Ag3AsSe4 in P-43m, ε_biax = -1.6% in the (111) plane by HSE (remark: doubtful) → calculated Eg 0.38 eV
Cd2PtO4 in Pbam by revM11 → calculated Eg 7.95 eV
Sr2ZnAl3 in Cm by HSE03 → calculated Eg 0.00 eV
IrPt3Rh4 in R-3m, P = 1.5 GPa by HSE03 → calculated Eg 0.00 eV
Mg3Te2S in Cc, ε_biax = +0.75% in the (001) plane by rSCAN → calculated Eg 2.77 eV
MgAl2S4 in P-42m by r2SCAN+D3(BJ)-ATM → calculated Eg 3.43 eV [experiment: MgAl2S4 (Pnma): band gap 4.33 eV (single crystal, 13 K, optical absorption)]
AlNb2Mo2W in Cm by HSEsol → calculated Eg 0.00 eV
HfTa3Rh4 in Cm, +1.6% biaxial strain in the (001) plane by optB86b-vdW → calculated Eg 0.00 eV
Ti4RuPd in P4/mmm, -2% biaxial strain in the (001) plane by HISS → calculated Eg 0.00 eV
BeCdSe2 in Cm by r²SCAN → calculated Eg 2.03 eV
GeCu2O4 in C2/c by B1WC → calculated Eg 2.38 eV
Zn8SeTe7 in P3m1, -2% biaxial strain in the (10-10) plane by DD-r2SCANH → calculated Eg 1.86 eV
ScCu3Al2O6 in P-3m1 by evGW0@r2SCAN → calculated Eg 3.43 eV
ordered TaSi1.5Ge0.5C2 in I-4m2, ε_biax = -3% in the (110) plane by optB88-vdW → calculated Eg 0.00 eV
ordered GaP0.8Sb0.2 in Cm by RS-DDH → calculated Eg 1.38 eV
GaAl2N3 in Immm, ε_biax = +0.75% in the (010) plane by HSE → calculated Eg 4.09 eV [experiment: GaAl2N3 (alloy, P63mc): band gap 4.87 eV (film, optical transmittance and reflectance)]